{"formula": "Sr2FeNiO6", "sg": "Fm-3m", "case": "neutral antisite Ni on the Fe sublattice, 40 atoms per supercell", "xc": "HSEsol", "maximum local spin moment [Bohr magnetons]": 3.297}
{"formula": "CsKCdPbO4", "sg": "P2/m", "xc": "HSE06", "calculated band gap Eg [eV]": 2.02}
{"formula": "Cs2PbCl6", "sg": "P-3", "case": "neutral Cs-site vacancy, 27-site supercell, all Δμ = 0 relative to the elemental phases", "xc": "PBEsol", "ΔEf [eV]": 5.65}
{"formula": "Sc12InAl3", "sg": "P4/mmm", "case": "substitutional Cd on the Al site (site 2 of 2), substitution level 1/6", "xc": "r2SCAN", "cell parameter a [angstrom]": 4.463, "cell parameter along the c axis [angstrom]": 17.84, "average bond length at the dopant site (12 nearest neighbors) [angstrom]": 3.171, "per-atom volume change ΔV/V0 [%]": 0.665}
{"formula": "Zr6BI12", "sg": "R-3", "case": "neutral Zr vacancy, 38-atom cell, from the pure elements", "xc": "HSE06", "remark": "doubtful: it includes the strain energy of another functional's geometry", "ΔEf [eV]": 2.86}
{"formula": "scheelite-type CsTcO4 (0 0 1) surface", "case": "film thickness 13.9 Å", "xc": "PBEsol", "EA [eV]": 3.79}
{"formula": "Ti2Ta3Ge3", "sg": "P63/mcm", "case": "neutral Ti-site vacancy, 32-site supercell, all Δμ = 0 relative to the elemental phases", "xc": "PET-MAD-S 1.6 (machine-learned potential)", "ΔEf [eV]": 2.11}
{"formula": "Ca2ZnTeO6", "sg": "R3", "case": "substitutional Sc on the Ca site (site 1 of 2), substitution level 1/6", "xc": "r2SCAN", "remark": "doubtful: it includes the strain energy of another functional's geometry", "substitution energy [eV]": 0.00}
{"formula": "Ag2ClBr (0 1 0) surface", "sg": "Fmm2", "case": "film thickness 5.9 Å", "xc": "HSEsol", "calculated minimum vertical band gap [eV]": 3.266}
{"formula": "CdZnSe2 (1 0 0) surface", "sg": "Pmn21", "case": "film thickness 8.2 Å", "xc": "optPBE-vdW", "calculated band gap Eg [eV]": 1.61, "measured": "bulk CdZnSe2 (alloy, F-43m): band gap = 2.1 eV (experimental value quoted from Adachi's 2009 compilation)"}
{"formula": "Y2PdAuAl4", "sg": "Amm2", "case": "(010) surface, 6.5 Å film", "xc": "HSE06", "density of states within about 0.2 eV of the Fermi energy [states/eV per atom]": 0.543}
{"formula": "MoSn2", "sg": "I4/mcm", "case": "neutral Mo-site vacancy, 24 atoms per supercell", "xc": "PBEsol", "density of states within about 0.4 eV of the Fermi energy [states/eV per atom]": 0.597}